Within PET-OMAD-S (machine-learned potential), CABB double perovskite is found to have a mean atomic volume of 35 Å3/atom.
barium metal (space group Im-3m, No. 229) (at 3 GPa) was studied in PBEsol, where its electron mean free path at 300 K equals 5.129 nm.
Within PBEsol, antifluorite lithium selenide is found to have a lowest zone-center optical phonon frequency (negative if imaginary) of 288.9 cm-1, a mean phonon thermal conductivity κ_ph at a temperature of 300 K of 11.28 W/m·K and an average lattice thermal conductivity of the isotopically pure crystal at 300 K of 12.38 W/m·K.
Within r2SCAN, ScInN2 (space group P3m1) is found to have a ΔE_f of -1.0 eV/atom.
rock-salt LaP (space group Fm-3m) (at 8 GPa) was studied in PBEsol (remark: without LO-TO splitting), where its highest phonon wavenumber at q = 0 (without LO–TO splitting) equals 205 cm-1.
Within r2SCAN, Hf2Si (space group I4/mcm) (on the lattice of Hf2Ge) is found to have a near-Fermi-level density of states (DOS, window half-width ≈ 0.2 eV) of 0.371 states/eV per atom, a free-carrier plasma energy averaged over all directions of 3.576 eV, a basal-plane Drude plasma energy ħω_p of 2.780 eV, an ω_p ∥ c of 4.787 eV, an orientation-averaged ρλ product of 20.00 10⁻¹⁶ Ω m² and a resistivity–mean free path product in the basal plane of 30.45 10⁻¹⁶ Ω m².
Within MACE-MPA-0 (machine-learned potential), TiWRuCu (space group P4mm, No. 99) is found to have a ΔE_f of -0.1 eV/atom.
Within PBEsol, B3N2As (space group I-4m2, No. 119) (-1% uniaxial strain along [100]) is found to have a lowest zone-center optical phonon frequency (negative if imaginary) of 254.6 cm-1, a mean phonon thermal conductivity κ_ph at a temperature of 300 K of 123.5 W/m·K, a basal-plane (⊥ c) lattice thermal conductivity at T = 300 K of 152.4 W/m·K and an average lattice thermal conductivity of the isotopically pure crystal at 300 K of 128.2 W/m·K.
B6P (space group R-3m) (-1.2% biaxial strain in the (0001) plane) was studied in WC, where its calculated bandgap equals 2.5 eV. When unstrained B6P (boron carbide type, R-3m) is measured, the band gap is 3.3 eV (300 K, indirect, E perpendicular to c, optical absorption).
γ-vanadium dihydride (space group Fm-3m, No. 225) was studied in WC, where its calculated bandgap equals 0.0 eV.
Within PBE+D4, periclase (magnesia) (+3% shear strain between [110] and [001]) is found to have a calculated bandgap of 4.2 eV. In the lab, unstrained MgO (Fm-3m) shows a band gap of 7.8 eV (direct).
rock salt rubidium iodide (space group Fm-3m, No. 225) was studied in PET-OMAD-S (machine-learned potential), where its mean atomic volume equals 49 Å3/atom. In experiments on it, the volume is 49.21 Å³/atom (diffraction).
Within mBJ, cristobalite-type boron phosphate (space group I-4, No. 82) (at 3 GPa) is found to have a calculated bandgap of 10.3 eV.
AuCuGe2 (space group P-3m1, No. 164) was studied in PET-MAD-S 1.6 (machine-learned potential), where its lowest zone-center optical phonon frequency (negative if imaginary) equals 75.62 cm-1.
Within r2SCAN, Mo3Ni (space group Pm-3m, No. 221) is found to have a bulk modulus B of 255 GPa.
B2 CoAl (space group Pm-3m) was studied in PBE (remark: without LO-TO splitting), where its highest phonon wavenumber at q = 0 (without LO–TO splitting) equals 328 cm-1.
fcc titanium (-0.8% biaxial strain in the (111) plane) was studied in PBEsol, where its near-Fermi-level density of states (DOS, window half-width ≈ 0.2 eV) equals 1.634 states/eV per atom, its average electron speed at the Fermi level equals 3.591 10⁵ m/s, its free-carrier plasma energy averaged over all directions equals 6.099 eV, its basal-plane Drude plasma energy ħω_p equals 6.079 eV, its ω_p ∥ c equals 6.139 eV and its orientation-averaged ρλ product equals 5.192 10⁻¹⁶ Ω m². As measured, unstrained Ti (P63/mmc) has a plasma energy of 2.52 eV (Drude fit by eye to infrared optical constants).
wurtzite ZnO (space group P63mc) (+3.6% biaxial strain in the (0001) plane, other dimensions held) was studied in PBE+D3(BJ), where its calculated lowest direct band-gap energy E_dir equals 0.911 eV. As measured, unstrained ZnO (P63mc) has a band gap of 3.2 eV (300 K).
B1 lead(II) selenide was studied in GW (G0W0@PBE), where its calculated bandgap equals 0.6 eV. As measured, PbSe (Fm-3m) has a band gap of 0.28 eV (300 K).
Within SevenNet-0 (machine-learned potential), AgBaAs (space group P-6m2, No. 187) is found to have a mean atomic volume of 29 Å3/atom. In experiments on AgBaAs (P63/mmc), the volume is 27.32 Å³/atom (diffraction).
Within PBEsol, rock salt scandium arsenide (space group Fm-3m, No. 225) (remark: without LO-TO splitting) is found to have a highest phonon wavenumber at q = 0 (without LO–TO splitting) of 249 cm-1.
Within PET-OMat-S (machine-learned potential), Pd2CuSb (space group P3m1) is found to have a bulk modulus B of 99 GPa.
rock salt zirconium monocarbide (at 16 GPa) was studied in PET-OMAD-S (machine-learned potential), where its bulk modulus B equals 279 GPa. As measured, ZrC (Fm-3m) at ambient pressure has a bulk modulus of 220 GPa (single crystal, 298 K).
Within PET-OMAD-S (machine-learned potential), TaMo (space group Pm-3m) is found to have an isotropic aggregate V_P of 4.503 km/s, a S-wave velocity of the polycrystalline material of 1.943 km/s and a Θ_D (elastic) of 257.7 K.